- TaMoN₂ (space group P3m1, trigonal), ε_[0001] = +0.5%, uniaxial: GGA-PBEsol mean atomic volume 10.3 Å3/atom
- Ti₃VSi₄ (space group Pmmm, orthorhombic), ε_[100] = -2.4%, uniaxial: PET-OMat-S (machine-learned potential) mean atomic volume 14.2 Å3/atom
- PdNiAu2Sn4 (space group P-3m1): vdW-DF-C09 mean atomic volume 20.5 Å3/atom
- 10H-SiC (space group P3m1, trigonal), ε_[11̄00] = +1.2%, uniaxial: GGA-PBE mean atomic volume 10.6 Å3/atom; vs measured: unstrained SiC (P3m1): volume = 10.34 Å³/atom (diffraction)